{"compound": "monoclinic BiSb3O2S4", "space_group": "Cm", "method": "DFT-r2SCAN", "volume [Å³ per atom]": 23}
{"compound": "monoclinic TaScS4", "space_group": "P2/m", "method": "rev-vdW-DF2", "volume [Å³ per atom]": 21}
{"compound": "Heusler SnPd2Dy", "measured": "volume 18.97 Å³/atom (diffraction)", "method": "DFT-r2SCAN", "volume [Å³ per atom]": 19}
{"compound": "tetragonal CuNi4Pt5", "space_group": "P4/mmm", "method": "EAM (force field)", "volume [Å³ per atom]": 13}